Computed values

Q: What does DD-RSH-CAM give for Sn4ZrSe10 (space group No. 164)?
A: The calculated maximum bandgap in the neighbourhood of the Fermi energy is 1.174 eV and the calculated energy gap between occupied and unoccupied states is 1.174 eV.

Task: estimate the GGA-PBEsol result for the (110) facet of Rh5Zr4Mg (space group No. 123) (9.2 Å slab).
Answer: work function 4.0 eV

Q: What does HSE give for Ti6Cu4InPb5 (space group Amm2)?
A: The calculated band gap is 0.0 eV.

Q: What does GGA-PBEsol give for the (001) facet of Ti3Ta2C5 (space group No. 71) (7.7 Å slab)?
A: The work function is 3.8 eV.

Task: estimate the HSE12s+SOC result for the (100) surface of Mg2IrSi2 (space group P4/mbm) (12.4 Å film).
Answer: work function 4.1 eV

Q: What does r²SCAN give for neutral Zn on the Al site (6-fold site) in Al7Zn2Y3 (space group No. 166) (48-atom supercell)?
A: The avg. 1NN radial relaxation around the defect (+ outward, − inward) is -0.040 Å and the largest atomic shift in the host crystal is 0.042 Å.

Task: estimate the GGA-PBEsol result for the (11-20) facet of Al2SrAs2 (space group No. 194) (4.0 Å slab).
Answer: ionisation energy 3.6 eV

Q: What does HSE give for BiPd2 (space group No. 36) (remark: doubtful: it includes the strain energy of another functional's geometry)?
A: The heat of formation is -0.4 eV per atom.

Task: estimate the SG4 result for the (11-20) surface of Mg2HgZnTe4 (space group P3m1) (6.7 Å film).
Answer: ionisation energy 5.4 eV

Q: What does HSE06+D3(BJ) give for HfTi2Te5Se (space group Cc) (remark: doubtful: it includes the strain energy of another functional's geometry)?
A: The E_mix (ref. HfTi2Se6 and HfTi2Te6, both P-31c) is 5.984 meV/atom.

Q: What does r²SCAN give for a neutral Sb vacancy (next to 2 Al and 2 In) in InAl3AsSb3 (space group Pm) (32-atom cell)?
A: The calculated maximum bandgap in the neighbourhood of the Fermi energy is 0.452 eV and the calculated energy gap between occupied and unoccupied states is 0.000 eV.

Task: estimate the r²SCAN result for the (100) facet of IrNbSr (space group No. 129) (4.5 Å slab).
Answer: average nearest-neighbor distance ⟨dNN⟩ 2.607 Å, geometric slab thickness excluding atomic radii 3.148 Å and shortest interatomic distance 2.369 Å

Q: What does HSE give for Cd2SiGeO6 (space group No. 146)?
A: The calculated band gap is 3.8 eV.

Task: estimate the r²SCAN result for the (0001) facet of Bi3Au3Ba (space group No. 176) (7.2 Å slab).
Answer: electron affinity 3.6 eV

Task: estimate the HISS result for uranium nitride (space group No. 225).
Answer: average DOS within approximately ±0.4 eV of the Fermi level 0.870 states/eV per atom, spin polarization P close to the Fermi level 80.40 % and largest atomic spin magnetic moment 2.304 μB
In the lab, it shows an ordered moment of 0.75 μB (rocksalt, for U, neutron diffraction).

Q: What does rVV10 give for As substituting for Si (site 1 of 4) in Ge3Si (space group P3m1) (1 in 12) (remark: doubtful: it includes the strain energy of another functional's geometry)?
A: The energy of substitution is 0.4 eV.

Task: estimate the HISS result for the (100) surface of Sr3As2 (space group Immm) (6.8 Å film) (remark: doubtful: it includes the strain energy of another functional's geometry).
Answer: surface energy 0.8 J/m²

Q: What does r²SCAN+rVV10 give for neutral Zn on the Ga site in AlGaZn3N4 (space group No. 9) (36-atom supercell)?
A: The total spin moment ms of the cell is 1 μB and the largest atomic spin magnetic moment is 0.304 μB.

Task: estimate the r²SCAN+rVV10 result for Sn6Co4Ca (space group No. 121).
Answer: average DOS within approximately ±0.4 eV of the Fermi level 0.437 states/eV per atom

Task: estimate the SCAN+rVV10 result for a P-for-S substitution (site 2 of 5) in Sn3Ge2S5Se5 (space group No. 1) (site fraction 1/10) (remark: doubtful: it includes the strain energy of another functional's geometry).
Answer: energy of substitution 2.0 eV

Q: What does PET-MAD-S 1.6 (machine-learned potential) give for cesium hexafluoroiodate(V) (space group No. 148)?
A: The lowest optical-branch frequency at the BZ center (negative for an imaginary mode) is -25.67 cm⁻¹.

Q: What does HSE06+D3 give for a sheet of Sn3S4Se2 (space group No. 146) (number of layers: 1)?
A: The cleavage energy Ecl is 0.2 J/m².

Q: What does TM give for a neutral Sb vacancy (site 1 of 7) in GaIn6Sb7 (space group No. 1) (relative to the pure elements, supercell of 28 atoms) (remark: doubtful: it includes the strain energy of another functional's geometry)?
A: The energy of formation is 2.3 eV.

Task: estimate the PET-OMat-S (machine-learned potential) result for Mg6Si2N (space group No. 225).
Answer: bulk modulus B 60 GPa

Task: estimate the AM05 result for a P-for-Si substitution (site 2 of 3) in GeSi7 (space group No. 121) (site fraction 1/28) (remark: doubtful: it includes the strain energy of another functional's geometry).
Answer: energy of substitution 0.2 eV

Task: estimate the HSE result for the (100) facet of Ni8Pt (space group No. 139) (3.7 Å slab) (remark: doubtful: the cells may be in different spin or electronic states, so their differences needn't come from the stated change).
Answer: average DOS within approximately ±0.2 eV of the Fermi level 0.203 states/eV per atom, spin polarization P close to the Fermi level -4.16 % and largest atomic spin magnetic moment 1.234 μB

Task: estimate the PET-MAD-S 1.6 (machine-learned potential) result for neutral vanadium on the Ti site (site 3 of 3) in VTi3C2P2 (space group No. 156) (relative to the pure elements, supercell of 32 atoms).
Answer: energy of formation 0.9 eV

Q: What does r²SCAN give for the (11-20) surface of Pb2CdTe3 (space group P-3m1) (11.1 Å film)?
A: The ionisation energy is 5.0 eV.

Task: estimate the HSE12 result for TiZrHfTe6 (space group No. 156).
Answer: average DOS within approximately ±0.4 eV of the Fermi level 0.165 states/eV per atom

Q: What does HSE06+D3(BJ) give for a Te-for-Se substitution (site 2 of 3) in In4Se3S (space group No. 187) (site fraction 1/18)?
A: The calculated maximum bandgap in the neighbourhood of the Fermi energy is 1.231 eV and the calculated energy gap between occupied and unoccupied states is 1.231 eV.

Q: What does r²SCAN give for LiTiCo4Si2 (space group P4/mmm)?
A: The net spin moment is 0.2 μB/atom.

Task: estimate the HSE result for a Mg-for-In substitution in InZn2Sc3 (space group No. 123) (dopant: Mg, 25%).
Answer: average DOS within approximately ±0.4 eV of the Fermi level 0.523 states/eV per atom